[optB88-vdW] Sr2TiNbO6 (space group P4/mmm): formation energy = -3.46 eV per atom
[revPBE] wurtzite InN (space group P63mc): formation energy = 0.08 eV per atom; vs lab value: formation enthalpy -0.0997 eV/atom (wurtzite, 298 K)
[PET-OMat-S (machine-learned potential)] CdZnSe2 (space group P3m1): formation energy = -0.64 eV per atom
[r2SCAN] rock-salt NaBr (space group Fm-3m): formation energy = -1.91 eV per atom; vs lab value: formation enthalpy -361 kJ/mol (cubic, 298 K)
[MACE-MPA-0 (machine-learned potential)] tetragonal Be3HgO4 (space group I-42m): formation energy = -1.99 eV per atom
[rSCAN] monoclinic ordered Sn0.125Ge0.875 (space group Cm) (remark: doubtful: it includes the strain energy of another functional's geometry): formation energy = 0.05 eV per atom
[MACE-MPA-0+D3(BJ) (machine-learned potential)] orthorhombic SnCSi2O8 (space group Imm2): formation energy = -1.92 eV per atom
[PET-OMat-S (machine-learned potential)] Cu3Co2Ni3 (space group P-4m2): formation energy = 0.09 eV per atom
[PBE] orthorhombic TiNbO4 (space group Cmmm): formation energy = -2.77 eV per atom
[SevenNet-0 (machine-learned potential)] hexagonal CdYPd (space group P-62m): formation energy = -0.71 eV per atom
[PBEsol] Cd4SiS6 (space group Cc): formation energy = -0.66 eV per atom
[PBE] rutile tungsten dioxide (space group P4_2/mnm): formation energy = -1.85 eV per atom; vs lab value: WO2 (P21/c): formation enthalpy -590 kJ/mol (298 K)
[SevenNet-l3i5 (machine-learned potential)] trigonal ordered Hg0.5Zn0.5S (space group P3m1): formation energy = -0.44 eV per atom
[MACE-MPA-0+D3(BJ) (machine-learned potential)] orthorhombic KLaZr2O6 (space group Pmm2): formation energy = -3.38 eV per atom
[MS2] hexagonal Ba2CuTe3 (space group P-6) (remark: doubtful: it includes the strain energy of another functional's geometry): formation energy = -0.82 eV per atom
[MACE-MPA-0 (machine-learned potential)] orthorhombic Co7FeNi8 (space group Fmmm): formation energy = -0.01 eV per atom
[PET-OMat-S+D3(BJ) (machine-learned potential)] Zn4Te3Se (space group P-43m): formation energy = -0.44 eV per atom
[MACE-MPA-0 (machine-learned potential)] cubic Co2ZnC (space group Fm-3m): formation energy = 0.82 eV per atom
[LDA] In2Ga2SSe3 (space group P3m1): formation energy = -0.53 eV per atom
[r2SCAN] orthorhombic hafnium silicate (space group Cmmm) (remark: doubtful: it includes the strain energy of another functional's geometry): formation energy = -3.09 eV per atom; vs lab value: HfSiO4 (I41/amd): formation enthalpy -2050 kJ/mol (powder, 298 K, drop solution calorimetry)
[MACE-MPA-0 (machine-learned potential)] HfZr3N4 (space group Pm-3m): formation energy = -1.76 eV per atom
[PBE] Au4C3 (space group R-3m): formation energy = 1.60 eV per atom
[LDA] rhombohedral ordered Sc0.8In0.2N (space group R-3m): formation energy = -1.91 eV per atom
[PBEsol] orthorhombic HfTaSi (space group Ima2): formation energy = -0.69 eV per atom